First-principles data

According to r2SCAN, rock-salt sodium fluoride has a volume of 12.0 Å³ per atom. When it is measured, the volume is 12.44 Å³/atom (303 K, diffraction).
According to PBE, Y<sub>3</sub>Si<sub>6</sub>N<sub>11</sub> (P4bm) (at 4.5 GPa) has a volume of 11.8 Å³ per atom.
At the PET-MAD-S 1.6 (machine-learned potential) level, copper gallium selenide (CuGaSe<sub>2</sub>) (P4/mmm) shows a volume of 18.2 Å³ per atom. In the lab, CuGaSe2 (I-42d) shows a volume of 21.76 Å³/atom (293 K, diffraction).
According to LDA, rubidium graphite (RbC<sub>8</sub>) (P6/mmm) (uniaxial strain ε = +1% along [0001]) has a volume of 13.0 Å³ per atom.